{"formula": "(001) LaRhGe surface", "sg": "No. 12", "case": "slab thickness = 15.6 Å", "xc": "PET-OMat-S (machine-learned potential)", "surface energy [J/m2]": 0.60}
{"formula": "hexagonal ZrO", "xc": "r2SCAN", "density of states within about 0.4 eV of the Fermi level [states/eV per atom]": 0.053}
{"formula": "(11-20) AgNiS2 surface", "sg": "No. 194", "case": "slab thickness = 5.0 Å", "xc": "SG4", "work function [eV]": 5.13}
{"formula": "(100) CsRbCaCl4 surface", "sg": "No. 107", "case": "slab thickness = 5.3 Å", "xc": "PET-MAD-S 1.6 (machine-learned potential)", "surface energy [J/m2]": 0.18}
{"formula": "Sc2SiS", "case": "(11-20)-oriented slab, ~7 Å thick ({110} of the parent cubic lattice), outermost Sc replaced by In", "xc": "PBEsol", "remark": "doubtful", "density of states within about 0.2 eV of the Fermi level [states/eV per atom]": 0.245}
{"formula": "Ag14GaGe", "sg": "No. 38", "case": "neutral vacancy on the Ag sublattice (V_Ag) (site 3 of 7), relative to the pure elements, supercell of 32 atoms", "xc": "HSE06", "remark": "doubtful: it includes the strain energy of another functional's geometry", "defect formation energy [eV]": 0.70}
{"formula": "MgSnBi2", "sg": "I-42d", "case": "(110) surface, 14.2 Å film", "xc": "HSEsol", "computed smallest direct gap [eV]": 0.653}
{"formula": "SbTeCl", "case": "neutral vacancy on the Sb sublattice (V_Sb) in a sheet, 36-atom host supercell", "xc": "r2SCAN", "height between the outermost atoms [Å]": 3.846, "mean outward shift of the defect site's first shell of neighbours [Å]": -0.119, "largest shift of a host atom [Å]": 0.931}
{"formula": "(11-20) Co3Cu5 surface", "sg": "No. 166", "case": "slab thickness = 6.2 Å", "xc": "PBEsol", "remark": "doubtful", "spin polarisation near the Fermi level [%]": -60.88}
{"formula": "WMo2Al", "sg": "No. 131", "case": "substitutional Mn impurity at the W site (Mn_W), sublattice concentration 1/8", "xc": "PBEsol", "density of states within about 0.4 eV of the Fermi level [states/eV per atom]": 0.462}
{"formula": "Ca2CuFeO3Se", "sg": "P4/nmm", "measured": "Ca2CuFeO3Se (P-42m): ordered moment = 4.02 μB (for Fe, 8 K, neutron powder diffraction)", "xc": "PBEsol", "elastic constant C13 [GPa]": 61.31, "elastic constant C33 [GPa]": 139.8, "elastic constant C44 [GPa]": 47.82, "largest spin moment on one atom [μB]": 3.233, "Poisson's ratio (Hill average)": 0.291, "longitudinal speed of sound in a polycrystal [km/s]": 5.601}
{"formula": "CaIr2SiGe", "sg": "No. 129", "case": "neutral Ir-on-Ge antisite (Ir_Ge), 30-atom host supercell", "xc": "r2SCAN+D3(BJ)-ATM", "density of states within about 0.4 eV of the Fermi level [states/eV per atom]": 0.384}